Simulation summary

r2SCAN predicts that Ta3AgAu (I4mm) has a density of states within about 0.4 eV of the Fermi energy of 0.563 states/eV per atom, a max. Γ phonon freq. (computed cell) of 183.2 cm-1 and an energy of mixing ΔE_mix (reference states: Ta₃Au₂ and Ta₃Ag₂, both in space group I4/mmm) of -6.074 meV/atom.
MACE-MPA-0 (machine-learned potential) predicts that ordered AlAs₀.₅Sb₀.₅ (R3m) has a cell volume per atom of 26.4 Å3/atom.
rVV10 gives TiNbSe₄ (P3̄m1) a cell volume per atom of 22.6 Å3/atom.
HSE06 gives PdAgSn₄ (P4/mmm) an E_f of -0.17 eV/atom.
sX-LDA gives Na₃TaSe₄ (I4̄2m) (external pressure of 1.5 GPa) a calculated band-gap energy of 2.64 eV.
HISS+SOC predicts that Li₂TlAsO₄ (I4̄2m) has a calculated minimum direct energy gap of 4.459 eV.
PBEsol gives titanium monoselenide (TiSe) (P6₃/mmc) (+0.5% uniaxial deformation along [0001]) an avg. transverse strain εT of -0.177 %.
r2SCAN+SOC predicts that Ti₂Si₅C₇ (R3m) has an average electron effective mass of 0.50 m_0.
MACE-MPA-0 (machine-learned potential) gives Mg₂PN₃ (Cmc2₁) (+0.5% uniaxial deformation along [001]) a strain energy of 0.147 meV/atom and a uniaxial stress (tension positive) of 0.858 GPa.
PBEsol gives Sn2GePb5 (Pm) (+3% biaxial strain in the (001) plane) a calculated band-gap energy of 0.00 eV.
SevenNet-0 (machine-learned potential) predicts that Ag₂AuIn (P4/mmm) has a max. Γ phonon freq. (computed cell) of 136.5 cm-1.
r2SCAN gives chalcopyrite CuBSe₂ (I4̄2d) (+1.5% (001) biaxial strain, out-of-plane dimension fixed) an average distance from each atom to its closest neighbor of 2.183 Å, a d_min(B–first shell) of 2.107 Å and a maximum distance from B to its first-shell neighbors of 2.107 Å.
LDA predicts that Ti₃TaN (Pm3̄m) has a calculated band-gap energy of 0.00 eV.
TASK gives Sc₂HfInC (P4/mmm) (+0.5% uniaxial deformation along [110]) a density of states within about 0.2 eV of the Fermi energy of 0.359 states/eV per atom.
BEEF-vdW gives CsK2P (Fm-3m) (on the lattice of RbK2P) a calculated band-gap energy of 1.23 eV.
PBEsol gives LiBiS2 (R-3m) (+0.75% biaxial strain in the (0001) plane) a cell volume per atom of 21.0 Å3/atom.
PBEsol gives sodium iodate (NaIO₃) (R3c) a cell volume per atom of 15.3 Å3/atom. Experiment gives NaIO3 (Pna21) a volume of 14.94 Å³/atom (diffraction).
DD-RSH-CAM gives Sn₂ZrF₈ (C2/m) ((001) biaxial strain, ε = -2.4%) a calculated band-gap energy of 6.66 eV.
MACE-MPA-0 (machine-learned potential) predicts that Mg2Zn3O5 (R3m) has a Voigt–Reuss–Hill shear modulus of 44.25 GPa, a VRH Young's modulus of 118.8 GPa, a stiffness matrix element C11 of 191.8 GPa, a stiffness matrix element C12 of 107.0 GPa, a stiffness matrix element C13 of 80.20 GPa and a stiffness matrix element C33 of 210.3 GPa.
LDA gives VS2 (R3m) a density of states within about 0.2 eV of the Fermi energy of 0.927 states/eV per atom, a Fermi-surface average of vF of 2.296 10⁵ m/s and a maximum atom-resolved spin moment of 0.000 μB.
HSE06 gives LaZn₂Al₂ (P4/mmm) a calculated band-gap energy of 0.00 eV.
HSE06 gives Sc₅InAlN₇ (R3m) a calculated band-gap energy of 1.59 eV.
PBEsol gives ZnCo₃Ge₂ (P6/mmm) a calculated band-gap energy of 0.00 eV.
r2SCAN+SOC gives NbPtCu (P6̄m2) a density of states within about 0.2 eV of the Fermi energy of 0.630 states/eV per atom and a Fermi-surface average of vF of 5.199 10⁵ m/s.